Simulation summary

We ran r2SCAN+D4 on BI₃ (space group P6₃/m) and found that its net magnetic moment is 0.00 μB/atom.
We ran PBE on EuTl₃ (space group Pm3̄m) and found that its net magnetic moment is 0.00 μB/atom.
When Ti₂AlB₂ (space group Cmmm) is calculated with r²SCAN, the density is 4.23 g/cm³, the energy above competing phases is 24 meV/atom, the cohesive energy is 5.89 eV/atom and the states at Fermi level is 0.33 per eV per atom.
We ran r2SCAN+U+rVV10 on cubic perovskite TlMnCl3 (space group Pm-3m) and found that its density is 4.89 g/cm³ and its energy above competing phases is 16 meV/atom. In experiments on TlMnCl3 (phase not stated), the density is 4.76 g/cm³ (immersion in toluene).
When LaRh₂Si₂ (space group I4/mmm) is calculated with the RPA on formation and cohesion (on PBEsol's orbitals), the formation energy by the RPA is -1.05 eV per atom.
We ran rev-vdW-DF2 on LuHS₂ (space group Cmc2₁) and found that its volume is 21.6 Å³/atom.
We ran DD-RSH-CAM with spin-orbit coupling on MgIn₂S₄ (space group Imma) and found that its calculated excess of the least direct gap over the band gap by DD-RSH-CAM is 0.00 eV.
When Fe₂V₂O₇ (space group C2/m) is calculated with PBE, the density is 4.02 g/cm³, the cohesive energy is 5.73 eV/atom and the states at Fermi level is 0.61 per eV per atom.
When BeMnAl₂O₆ (space group Pmn2₁) is calculated with r2SCAN+U, the energy above competing phases is 28 meV/atom.
When jadeite (NaAlSi₂O₆) (compare: mixture) is calculated with PBEsol, the volume in PBEsol is 10.14 Å³ per atom and the formation energy in PBEsol is -2.821 eV per atom. In experiments on NaAlSi2O6 (C2/c), the volume is 10.02 Å³/atom (2 K, diffraction) and the formation enthalpy is -3030.9 kJ/mol (jadeite, 298 K).
When SrBiO2Br (space group Cmcm) is calculated with HSE06, the calculated least direct gap is 4.56 eV and the calculated band gap with spin-orbit coupling is 4.07 eV.
We ran r²SCAN on Ti4MnN2 (space group I4/mmm) and found that its volume is 11.7 Å³/atom.